Computed values

At the PBE level, NbMo3N4 [P-6m2] (+1% biaxial strain in the (0001) plane) shows an a-axis length of 2.908 Å, a c-axis length of 22.78 Å, a ρ_calc of 8.695 g/cc, an average nearest-neighbor distance of 2.197 Å, a shortest Mo–X distance (X in the first shell) of 2.190 Å and a maximum first-shell bond length around molybdenum of 2.197 Å.
At the r2SCAN+D3(BJ) level, demicheleite-(Cl) (BiSCl) (-1% biaxial strain in the (001) plane) shows an a-axis length of 7.731 Å, a unit-cell parameter b of 3.948 Å, a c-axis length of 10.09 Å, a ρ_calc of 5.963 g/cc, an average nearest-neighbor distance of 2.717 Å and a shortest Cl–X distance (X in the first shell) of 2.912 Å. In the lab, BiSCl (Pnma) shows a = 7.75, b = 3.994, c = 9.976 Å (powder X-ray diffraction, on the paper's own axes). In the lab, unstrained BiSCl (Pnma) shows a density of 6.04 g/cm³ (298 K, X-ray).